Experiment gives ZnTe (F-43m) a highest zone-centre phonon of 177 cm⁻¹ (zinc blende, single crystal, 300 K, off-resonance Raman). PET-OMat-S+D3(BJ) (machine-learned potential) gives zinc-blende ZnTe (remark: without LO-TO splitting) a highest optical phonon frequency at Γ of 179 cm⁻¹.
SevenNet-0 (machine-learned potential) gives Au$_{3}$InO$_{2}$ [R-3m, no. 166] (remark: doubtful: it relaxed to a cell whose proportions differ from the given one's by over 8%; without LO-TO splitting) a highest optical phonon frequency at Γ of 710 cm⁻¹.
As measured, unstrained NbAs (non-centrosymmetric body-centred tetragonal (NbAs type), I41md) has a highest zone-centre phonon of 268.2 cm⁻¹ (single crystal, 300 K, polarized micro-Raman). DFT (PBEsol) predicts that niobium arsenide [I4$_{1}$md, no. 109] (biaxially strained by -2.4% in the (001) plane) (remark: without LO-TO splitting) has a highest optical phonon frequency at Γ of 289 cm⁻¹.
DFT (PBE) predicts that a sheet of MoSSe (remark: without LO-TO splitting) has a highest optical phonon frequency at Γ of 417 cm⁻¹.
PET-OMAD-S (machine-learned potential) gives As$_{5}$B$_{3}$In$_{2}$ [Imm2, no. 44] (remark: without LO-TO splitting) a highest optical phonon frequency at Γ of 587 cm⁻¹.
PET-OMat-S (machine-learned potential) gives Al$_{2}$Mo [P4/mmm, no. 123] (biaxially strained by +1.5% in the (001) plane) (remark: without LO-TO splitting) a highest optical phonon frequency at Γ of 360 cm⁻¹.
Experiment gives unstrained NaHF2 (R-3m) a highest zone-centre phonon of 1500 cm⁻¹ (A2u, HF2 asymmetric stretch, broad band, vibrational and neutron spectroscopy). optB86b-vdW predicts that NaHF2 [R-3m] (-3.6% uniaxial strain along [0001]) (remark: without LO-TO splitting) has a highest optical phonon frequency at Γ of 1624 cm⁻¹.
PBE+D4 gives AlInSb$_{2}$ [P-4m2, no. 115] (+0.8% uniaxial deformation along [001]) (remark: without LO-TO splitting) a highest optical phonon frequency at Γ of 312 cm⁻¹.
WC gives niobium iron antimonide [F-43m, no. 216] (remark: without LO-TO splitting) a highest optical phonon frequency at Γ of 266 cm⁻¹.
MACE-MPA-0 (machine-learned potential) predicts that In$_{2}$Ni [P-3m1, no. 164] (remark: without LO-TO splitting) has a highest optical phonon frequency at Γ of 174 cm⁻¹.
DFT (PBEsol) gives lanthanum scandate [P-3m1, no. 164] (using the LaYO$_{3}$ cell parameters) (remark: without LO-TO splitting) a highest optical phonon frequency at Γ of 607 cm⁻¹.
DFT (PBE) gives titanium orthosilicate [Cmmm, no. 65] (remark: without LO-TO splitting) a highest optical phonon frequency at Γ of 829 cm⁻¹.
EAM (force field) gives Al$_{2}$PtTi [Pmc2$_{1}$, no. 26] (remark: without LO-TO splitting) a highest optical phonon frequency at Γ of 324 cm⁻¹.
PET-MAD-S 1.6 (machine-learned potential) predicts that Al$_{5}$As$_{6}$Ga$_{2}$InN$_{2}$ [Pm, no. 6] (remark: without LO-TO splitting) has a highest optical phonon frequency at Γ of 658 cm⁻¹.
DFT (PBEsol) gives Mg$_{2}$PbSeTe$_{2}$ [Cm, no. 8] (using the PbCd$_{2}$SeTe$_{2}$ cell parameters) (remark: without LO-TO splitting) a highest optical phonon frequency at Γ of 275 cm⁻¹.
DFT-LDA gives HgSSeZn [R3m, no. 160] ((0001) plane strained biaxially by +3%, remaining dimensions unchanged) (remark: without LO-TO splitting) a highest optical phonon frequency at Γ of 260 cm⁻¹.